First-principles data

Calculations on WS₂ [P-6m2] (at 2 GPa) with rev-vdW-DF2 yield a V/N of 18 Å3/atom. In experiments on WS2 (R3m) at ambient pressure, the volume is 17.74 Å³/atom (diffraction).
Calculations on Ca₄MgSe₅ [R-3m] with MACE-MPA-0 (machine-learned potential) yield a V/N of 25 Å3/atom.
With r²SCAN, we obtain for CoCu₇ [P-6m2] a V/N of 12 Å3/atom.
With MACE-MPA-0 (machine-learned potential), we obtain for V₆GaPt [Pm-3] a V/N of 14 Å3/atom.
Calculations on ZrNbC [P-3m1] (at 2.5 GPa) with r2SCAN-L yield a V/N of 15 Å3/atom.
Calculations on VFe5S8 [Pm] (at 20 GPa) with GGA-PBEsol yield a V/N of 13 Å3/atom.
Calculations on SbNO2F6 [Cmmm] with rev-vdW-DF2 (remark: doubtful: two programs disagree under rev-vdW-DF2) yield a V/N of 14 Å3/atom.
Calculations on ScCa₂TaO₆ [P4/mmm] with GGA-PBEsol yield a V/N of 13 Å3/atom.
Calculations on V₅WRu₄ [P4/mmm] with r2SCAN+rVV10 yield a V/N of 13 Å3/atom.
With HSE, we obtain for Nb₂TiSiC₄ [P3m1] a V/N of 13 Å3/atom.
With PET-OMAD-S (machine-learned potential), we obtain for Ge₆Si₅C₃ [Cm] (at 2 GPa) a V/N of 16 Å3/atom.
With r²SCAN, we obtain for Zr₃Ga₄ [Immm] (-0.5% isotropic strain within the (001) plane) a V/N of 18 Å3/atom.